| Compound | Symmetry | System | Theory | Remark | Calculated smallest direct gap [eV] | measured |
|---|---|---|---|---|---|---|
| carbon dioxide | Ima2, No. 46 | (010)-plane biaxial strain: +2% | HSE06@PBE | - | 9.270 | - |
| ordered CaI₀.₂₅Br₁.₇₅ | Cm, No. 8 | - | r²SCAN | - | 4.509 | - |
| Rb₂Pd₃S₄ | Fddd, No. 70 | - | PBEsol | - | 1.346 | - |
| Ge₂N₂O | Cmc2₁, No. 36 | +2.4% uniaxial strain parallel to [001] | HSE06@PBE | - | 3.951 | - |
| Sc₂InAlO₆ | R3, No. 146 | - | PBE0 | - | 5.989 | - |
| TiMo₃S₆Se₂ | - | sheet | HSE06 | doubtful: the step to a band edge, which was taken from another method's bands, may not hold here | 0.499 | - |
| GeBiSb₃Te₇ | P3m1, No. 156 | - | HSE06 | doubtful: the step to a band edge, which was taken from another method's bands, may not hold here | 0.466 | - |
| Zn₄SnSiO₈ | I4̄, No. 82 | -1.5% equibiaxial strain in (110), other strain components zero | PBE | - | 1.956 | - |
| ordered In₀.₇₅Ga₀.₂₅N | Cm, No. 8 | - | HSE06 | - | 1.174 | - |
| Sr₃Ti₂SnO₉ | P4/mmm, No. 123 | - | SCAN | - | 2.671 | - |
| CdGeO₂ | P4/nmm, No. 129 | - | HSEsol | - | 2.471 | - |
| Ga2AlSb3 | P3m1 | P3m1 order with 17% unlike pairs | r²SCANh | - | 0.888 | - |
| ordered Sn₀.₇₅Ge₀.₂₅O₂ | I4̄2m, No. 121 | (001)-plane biaxial strain: +2.4% | HSE03 | - | 2.147 | - |
| columbite titania | - | - | HSE06 | - | 4.083 | TiO2 (anatase, I41/amd): smallest direct gap 3.98 eV (experiment quoted from earlier work) |
| GaAlBi2 | P-4m2 | on the lattice of GaAlSb2 | PBE0 | - | 0.408 | - |
| rock-salt thallium(I) chloride | - | - | PBEsol0 | - | 3.461 | TlCl (CsCl structure, Pm-3m): smallest direct gap 3.41 eV (4.2 K, X6+ to X6-) |